Computed values

HSE06+D3 run on MnIn2F6 (space group No. 74) finished: calculated bandgap energy = 3.56 eV
r2SCAN run on Ba3In2P4 (space group No. 15) finished: enthalpy of formation = -1.02 eV atom⁻¹
DD-r2SCANH with spin-orbit coupling run on SbP2O7 (space group No. 14) finished: offset of the lowest direct gap above the band gap computed with DD-r²SCANH = 0.04 eV
r2SCAN run on Y4GeSi3 (space group Pmm2) finished: bulk modulus K = 91 GPa
G₀W₀@r2SCAN run on Rh4Zn3Sb (space group I4/mmm) finished: excited-electron lifetime at 2 eV from one-shot GW = 7.5 fs, inelastic mean free path (IMFP) of 2 eV electrons from G₀W₀ = 6.1 nm, inelastic mean free path (IMFP) of 5 eV electrons from G₀W₀ = 1.8 nm, hot-hole lifetime at 2 eV (G0W0) = 6.4 fs, hot-hole inelastic mean free path λ_h at 2 eV from one-shot GW = 1.7 nm
r2SCAN run on RhBO3 (space group No. 167) finished: κ_L along the highest-κ direction at 300 K (r2SCAN, BTE) = 65.61 W m-1 K-1, lattice thermal conductivity enhancement on isotopic purification at 300 K (r2SCAN) = 0.5 %
r2SCAN+rVV10 run on Ca7Sb3O2 (space group No. 139), (110) facet finished: surface energy σ = 0.72 J/m^2
r2SCAN run on oP10-iron tetraboride finished: E_p,mid/E_p,max of the three principal plasma energies = 0.94, solar absorption efficiency of a flat surface = 58 %, luminous transmittance in daylight (10 nm film) = 41 %, −Re(ε)/Im(ε) at a wavelength of 633 nm = 0.00, optical reflectivity at a wavelength of 633 nm = 30 %, 633 nm reflectivity contrast between light polarizations = 14 points
r2SCAN run on B2 YAu finished: volume = 23.0 A^3/atom; vs experiment: volume 22.54 Å³/atom (diffraction)
r2SCAN run on Fe6IrSi (space group P4/mmm), (111) surface finished: surface energy σ = 2.44 J/m^2
r2SCANh run on Cs2SnAs2 (space group No. 72) finished: calculated bandgap energy = 1.75 eV
HSE06 run on delafossite copper(I) gallium oxide (space group No. 166) finished: magnetic moment per atom = 0.00 μB/atom
phonons alone in PBEsol, at 300 K run on ZrTiTe4 (space group No. 10) finished: electron mean free path at 300 K = 5.9 nm
r2SCAN run on D019 Mn3Ga (space group P63/mmc) finished: G-modulus = 61 GPa, modulus of elasticity in tension = 148 GPa
r2SCAN run on umangite (Cu3Se2) finished: volume = 17.3 A^3/atom; vs experiment: volume 17.54 Å³/atom (diffraction)
r2SCAN run on AgCu2PS4 (space group No. 31) finished: κ_L along the highest-κ direction at 300 K (r2SCAN, BTE) = 1.33 W m-1 K-1
r2SCAN, from the optical spectrum run on HgPb7 (space group Fm-3m) finished: plasma frequency of the conduction electrons = 6.06 eV
r2SCAN run on Pd3B (space group No. 12), (131) facet finished: surface energy σ = 1.42 J/m^2
r2SCAN run on Sc2Ni (space group No. 227) finished: volume = 18.3 A^3/atom
r2SCAN run on Np2Ni3Si5 (space group Ibam) finished: largest local moment = 3.50 μ_B, saturation magnetic polarisation J_s = 0.00 T, spin polarization ratio at the Fermi energy (absolute value) = 0.00 %, ferromagnetic stabilization energy relative to the lowest competing magnetic order = -5 meV per magnetic atom
HSE06, on the structure from r2SCAN, of the electrons alone, at long wavelengths run on GdCrO3 (space group Pnma) finished: birefringence Δn calculated with HSE06 = 0.027, index of refraction calculated with HSE06 = 2.181
r2SCAN run on Al2Te4O11 (space group No. 14) finished: bulk modulus K = 64 GPa
r2SCAN+rVV10 run on Sr3Sb2Te2S4 (space group No. 166) finished: G-modulus = 24 GPa, modulus of elasticity in tension = 60 GPa
G₀W₀@r2SCAN (with r2SCAN's spin-orbit coupling added) run on Ba4Ta2O9 (space group P-3c1) finished: calculated smallest direct gap from G0W0 with spin-orbit coupling = 5.76 eV, calculated offset of the smallest direct gap above the band gap in G0W0 with SOC = 0.08 eV